{"formula": "Cs2NiW3O12", "sg": "R32", "xc": "r2SCAN+U", "shear modulus [GPa]": 64, "Young's modulus [GPa]": 164}
{"formula": "CuAu-type CuInSe₂", "xc": "r2SCAN+rVV10", "shear modulus [GPa]": 23, "Young's modulus [GPa]": 61, "lab value": "CuInSe2 (I-42d): shear modulus = 21.81 GPa (polycrystal, 295 K, from pulse-echo speeds of sound); CuInSe2 (chalcopyrite, I-42d): Young's modulus = 68.8 GPa (ultrasound)"}
{"formula": "tantalum vanadium oxide (TaVO₅)", "sg": "Pnma", "xc": "r2SCAN+rVV10", "shear modulus [GPa]": 45, "Young's modulus [GPa]": 121}
{"formula": "Li2SrSiSe4", "sg": "I-42m", "xc": "r2SCAN meta-GGA", "shear modulus [GPa]": 22, "Young's modulus [GPa]": 55}
{"formula": "silver titanium tin sulfide (Ag₆Ti₂SnS₉)", "sg": "R3", "xc": "r2SCAN meta-GGA", "shear modulus [GPa]": 20, "Young's modulus [GPa]": 56}
{"formula": "Co-Cu-Be-Al compound CoCu₂Be₈Al", "sg": "R3m", "xc": "r2SCAN meta-GGA", "shear modulus [GPa]": 150, "Young's modulus [GPa]": 338}
{"formula": "La-Os compound LaOs", "sg": "P6₃/mmc", "xc": "DFT-LDA", "shear modulus [GPa]": 32, "Young's modulus [GPa]": 87}
{"formula": "NH₄Mo₇S₁₄·3NH₃", "sg": "P3", "xc": "r2SCAN+rVV10", "shear modulus [GPa]": 18, "Young's modulus [GPa]": 44}
{"formula": "Ta3WSiB4", "sg": "Pmmn", "xc": "r2SCAN meta-GGA", "shear modulus [GPa]": 212, "Young's modulus [GPa]": 513}
{"formula": "Cu₁₀Al₁₁SiO₂₃F", "sg": "Pm", "xc": "r2SCAN+U+rVV10", "shear modulus [GPa]": 67, "Young's modulus [GPa]": 173}
{"formula": "WBe3", "sg": "P-3m1", "xc": "r2SCAN meta-GGA", "shear modulus [GPa]": 161, "Young's modulus [GPa]": 377}
{"formula": "nickel hafnium titanium oxide (NiHfTi₁₂O₂₈)", "sg": "C2/m", "xc": "r2SCAN+U", "shear modulus [GPa]": 113, "Young's modulus [GPa]": 289}
{"formula": "cerium manganese silicide (CeMnSi)", "sg": "P4/nmm", "xc": "r2SCAN meta-GGA", "shear modulus [GPa]": 48, "Young's modulus [GPa]": 115}
{"formula": "Li-Mg-Ir compound Li₃Mg₂Ir", "sg": "R-3m", "xc": "r2SCAN meta-GGA", "shear modulus [GPa]": 24, "Young's modulus [GPa]": 63}
{"formula": "Bi₂OTeS", "sg": "P4/nmm", "xc": "r2SCAN+D4", "shear modulus [GPa]": 25, "Young's modulus [GPa]": 66}
{"formula": "Heusler YPd₂Sn", "xc": "r2SCAN meta-GGA", "shear modulus [GPa]": 21, "Young's modulus [GPa]": 59}
{"formula": "CuBeAlSiPN5", "sg": "C2221", "xc": "r2SCAN meta-GGA", "shear modulus [GPa]": 140, "Young's modulus [GPa]": 349}
{"formula": "niobium molybdenum gallium boride (NbMo₂Ga₂B₄)", "sg": "Immm", "xc": "r2SCAN meta-GGA", "shear modulus [GPa]": 164, "Young's modulus [GPa]": 403}
{"formula": "Zr3TiO", "sg": "Pm-3m", "xc": "r2SCAN meta-GGA", "shear modulus [GPa]": 75, "Young's modulus [GPa]": 190}
{"formula": "HgCd₄ZnTe₂Se₄", "sg": "C2", "xc": "r2SCAN+rVV10", "shear modulus [GPa]": 16, "Young's modulus [GPa]": 43}
{"formula": "zinc rhenium nitride (ZnRe₂N₄)", "sg": "Pbcm", "xc": "r2SCAN meta-GGA", "shear modulus [GPa]": 95, "Young's modulus [GPa]": 249}
{"formula": "ordered Mg₀.₅Cd₀.₅Co₄B₄", "sg": "P2/c", "xc": "r2SCAN meta-GGA", "shear modulus [GPa]": 103, "Young's modulus [GPa]": 260}
{"formula": "VMoC", "sg": "Pna21", "xc": "r2SCAN meta-GGA", "shear modulus [GPa]": 149, "Young's modulus [GPa]": 381}
{"formula": "CaYSiO₃N", "sg": "Pnma", "xc": "r2SCAN meta-GGA", "shear modulus [GPa]": 58, "Young's modulus [GPa]": 146}
{"formula": "lithium bismuth niobium oxide (Li₁₂BiNb₃O₁₆)", "sg": "R3m", "xc": "r2SCAN meta-GGA", "shear modulus [GPa]": 60, "Young's modulus [GPa]": 149}
{"formula": "Co-Pt compound CoPt₂", "sg": "C2/m", "xc": "r2SCAN meta-GGA", "shear modulus [GPa]": 89, "Young's modulus [GPa]": 238}
{"formula": "LaInSeS₂", "sg": "Pnma", "xc": "r2SCAN+rVV10", "shear modulus [GPa]": 19, "Young's modulus [GPa]": 53}
{"formula": "copper aluminum phosphide (CuAlP₄)", "sg": "P2₁/c", "xc": "r2SCAN meta-GGA", "shear modulus [GPa]": 48, "Young's modulus [GPa]": 121}
{"formula": "Hf-Mn-Al compound Hf₂MnAl₃", "sg": "R-3m", "xc": "r2SCAN meta-GGA", "shear modulus [GPa]": 99, "Young's modulus [GPa]": 233}
{"formula": "Ba₄Mo₃O₁₂(SeO₃)", "sg": "P1", "xc": "r2SCAN meta-GGA", "shear modulus [GPa]": 21, "Young's modulus [GPa]": 57}
{"formula": "tantalum selenide (Ta₅Se₂)", "sg": "I4/mmm", "xc": "r2SCAN+D4", "shear modulus [GPa]": 43, "Young's modulus [GPa]": 109}
{"formula": "nickel platinum silicide (NiPtSi₂)", "sg": "Pmc2₁", "xc": "r2SCAN meta-GGA", "shear modulus [GPa]": 93, "Young's modulus [GPa]": 238}